[DFT (PBEsol)] rhombohedral niobium molybdenum lead germanide (Nb3Mo3PbGe) in R3, +3% uniaxial strain along [0001]: D(E) averaged from about 0.2 eV below to about 0.2 eV above EF = 0.445 states/eV per atom, E_strained − E_unstrained = 9.920 meV/atom, uniaxial stress σ (positive in tension) = 6.259 GPa
[optB88-vdW] tetragonal Al2GeS in I-42d: electron band mass = 0.34 m_e
[DFT (PBEsol)] tetragonal Co2Ga3 intermetallic in P-4c2: theoretical density = 8.214 g/cm³, mean nearest-neighbour distance = 2.297 Å, cell length a = 5.630 Å, unit cell dimension c = 8.342 Å, mean first-shell distance at the Ga site = 2.387 Å
[PBEsol+DMFT] tetragonal CoPt5 intermetallic in P4/mmm: calculated band-gap energy = 0.00 eV
[HSE06 hybrid DFT] Ga2AlN3 in C222: calculated smallest valence-to-conduction band gap at the same k-point = 3.799 eV; vs lab value: Ga2AlN3 (alloy, P63mc): band gap 4.09 eV (film, photoluminescence peak)
[HSE06 hybrid DFT] tetragonal platinum sulfide (Pt4S) in P-421c, at 2.5 GPa: D(E) averaged from about 0.2 eV below to about 0.2 eV above EF = 0.247 states/eV per atom
[r2SCAN meta-GGA] monoclinic Ti3NbFe intermetallic in C2/m, at 8 GPa: cell length a = 15.49 Å, unit cell dimension b = 2.954 Å, unit cell dimension c = 6.622 Å, theoretical density = 6.568 g/cm³, mean nearest-neighbour distance = 2.562 Å, smallest first-neighbour distance of iron = 2.494 Å
[PET-MAD-S 1.6 (machine-learned potential)] In2Al4PSb5 in P3m1: ΔEf = -0.23 eV atom⁻¹